Computed values

Within PBE+D3(BJ), zinc-blende BP (F-43m) is found to have an atomic volume of 11.7 Å³ per atom. When it is measured, the volume is 11.68 Å³/atom (diffraction).
Within GGA-PBEsol, TaSi3C4 (P3m1) is found to have an atomic volume of 11.2 Å³ per atom.
Within GGA-PBEsol, KSnAs (P63mc) is found to have an atomic volume of 31.0 Å³ per atom. When it is measured, the volume is 31.21 Å³/atom (diffraction).
Within GGA-PBE, rocksalt zirconium mononitride (No. 225) is found to have an atomic volume of 12.2 Å³ per atom. When it is measured, the volume is 11.99 Å³/atom (diffraction).
periclase (magnesia) (biaxial ε∥ = +2%, (110) plane) was studied in PBE+D3 (remark: doubtful), where its atomic volume equals 9.6 Å³ per atom. As measured, unstrained MgO (Fm-3m) has a volume of 9.28 Å³/atom (77 K, diffraction).
Within GGA-PBE, titanium trialuminide (TiAl₃) (No. 123) is found to have an atomic volume of 16.5 Å³ per atom.
zircon lutetium orthovanadate was studied in GGA-PBEsol, where its atomic volume equals 12.7 Å³ per atom. As measured, LuVO4 (I41/amd) has a volume of 12.80 Å³/atom (298 K, diffraction).
ScAlN2 (R-3m) (+0.8% biaxial strain in the (0001) plane) was studied in GGA-PBEsol, where its atomic volume equals 9.9 Å³ per atom.